Simulation summary

At the DFT (r2SCAN) level, rubidium monogermanide (RbGe) [#189] (remark: without LO-TO splitting) shows a highest optical phonon frequency at Γ of 363 cm^-1. At the SevenNet-l3i5 (machine-learned potential) level, perovskite gadolinium scandium oxide (uniaxial strain ∥ [100]: +3%) (remark: without LO-TO splitting) shows a highest optical phonon frequency at Γ of 620 cm^-1. In the lab, unstrained GdScO3 (Pnma) shows a highest zone-centre phonon of 669 cm⁻¹ (single crystal, polarized Raman scattering at room temperature). According to DFT (r2SCAN), SnPtS3Se [#12] (remark: without LO-TO splitting) has a highest optical phonon frequency at Γ of 335 cm^-1. According to DFT (PBEsol), WMn2Pt [P4/mmm] (+1.6% uniaxial strain along [110]) (remark: without LO-TO splitting) has a highest optical phonon frequency at Γ of 263 cm^-1.